Simulation summary

formula & symmetry & system & functional & remark & highest phonon wavenumber at q = 0 (without LO–TO splitting) [cm^-1] & experimental value \\
\hline
α-aluminum oxide & R3̄c & - & PBE & without LO-TO splitting & 720 & highest zone-centre phonon = 751 cm⁻¹ (corundum, ceramic, Raman backscattering) \\
wurtzite AlN & P63mc & - & PBEsol & without LO-TO splitting & 715 & AlN (F-43m): highest zone-centre phonon = 646 cm⁻¹ (film, infrared spectroscopic ellipsometry) \\
indium monosulfide (InS) & - & sheet & PBE & without LO-TO splitting & 280 & - \\
hexagonal ScZn₂Te₃H & P6̄m2 & - & PET-MAD-S 1.6 (machine-learned potential) & without LO-TO splitting & 805 & - \\
Ga2PAs & P3m1 & at 1.5 GPa & PBEsol & without LO-TO splitting & 358 & - \\
HfW2TiSi8 & Amm2 & - & MACE-MPA-0 (machine-learned potential) & doubtful: it relaxed to a cell whose proportions differ from the given one's by over 8%; without LO-TO splitting & 443 & - \\
Na3As-type sodium antimonide & - & under biaxial strain of -0.75% in the (0001) plane & r2SCAN & without LO-TO splitting & 203 & - \\
defect chalcopyrite mercury thiogallate & - & - & PBE & without LO-TO splitting & 340 & - \\
monoclinic ordered Pd₂Ge₀.₅Si₀.₅ & C2/m & - & MACE-MPA-0 (machine-learned potential) & doubtful; without LO-TO splitting & 313 & - \\
tetragonal ordered Ba₀.₅Sr₀.₅TiO₃ & P4/mmm & +1.5% uniaxial deformation along [001], cell otherwise fixed & PET-OMAD-S (machine-learned potential) & without LO-TO splitting & 656 & - \\
monoclinic ordered PtPdGe₀.₅Si₁.₅ & Pm & - & PET-MAD-S 1.6 (machine-learned potential) & without LO-TO splitting & 379 & - \\
tetragonal AsSi₂TaO₈ & I4̄m2 & - & MACE-MPA-0 (machine-learned potential) & without LO-TO splitting & 942 & - \\